DFT results

crystal, space group, system, functional, remark, result, measured
Ti2CuAg3, P-6m2, -0.75% biaxial strain in the (11-20) plane, hybrid DFT (HSE06), -, DOS within ~0.2 eV of E_F 0.574 states/eV per atom; strain-induced change in total energy 1.245 meV per atom; average in-plane stress (σ_xx + σ_yy)/2 (tensile > 0) -1.774 GPa, -
tetragonal WAg₂Cu, No. 123, -, DFT-LDA, -, ΔE_f 0.40 eV/atom, -
Zr4P2Se3S, Pm, -2.25% uniaxial strain along [100], r2SCAN+D3(BJ), -, lattice constant a 6.288 angstrom; b-axis lattice constant 3.738 angstrom; cell length c 9.421 angstrom; volumetric mass density 5.337 g/cm^3; average nearest-neighbor distance ⟨d_NN⟩ 2.612 angstrom; shortest P–neighbor distance in the first coordination shell 2.607 angstrom, -
trigonal Sn₂Sc₂S₅, No. 164, -, DFT-LDA, -, ΔE_f -1.32 eV/atom, -
orthorhombic SnSi₃, No. 63, -1.5% biaxial strain in the (100) plane, DFT (PBEsol), -, longest center-to-vertex distance in the Si coordination polyhedron 2.519 angstrom; ε_zz (z normal to the (100) plane) 1.247 %, -
monoclinic Ga₃Bi₃TeSe₅, No. 8, -, DFT (r2SCAN), -, ΔE_f -0.31 eV/atom, -
PbSnO3, R-3c, -, MACE-MPA-0 (machine-learned potential), -, average volume per atom 14.0 Å^3/atom, PbSnO3 (Fd-3m): volume = 15.39 Å³/atom (diffraction)
trigonal Ti₃TaZn₂, No. 164, on the lattice of Ti3TaSn2, DFT (r2SCAN), doubtful, electron-phonon resistivity at 300 K 227.1 μΩ cm, -
tetragonal Cd₂GeSe₄, No. 121, -, CAM-B3LYP+SOC, -, calculated electronic band gap 4.59 eV, -
hcp Ag, -, +1% biaxial strain in the (11-20) plane, DFT (PBEsol), without LO-TO splitting, ω_max(Γ) 164 1/cm, -
orthorhombic Ga₃PAsBi, No. 44, on the lattice of Ga3PAsSb, hybrid DFT (HSE06), -, calculated electronic band gap 0.54 eV, -
rhombohedral Ag₂TlBiCl₆, No. 146, -, hybrid DFT (HSE06), -, calculated electronic band gap 3.84 eV, -
monoclinic Ga₄PSb₃, No. 8, -2.4% biaxial strain in the (001) plane, DFT (r2SCAN), without LO-TO splitting, ω_max(Γ) 334 1/cm, -
cubic Ag₇Cu, No. 225, -, DFT (r2SCAN), -, ΔE_f 0.05 eV/atom, -
orthorhombic Cs₄Mg₂Pb₂As₃P, No. 42, -, DFT (PBEsol), -, DOS within ~0.4 eV of E_F 0.222 states/eV per atom, -
trigonal Fr₂ZnCdI₆, No. 164, -, r2SCAN+SOC, -, m_e* 0.71 mₑ, -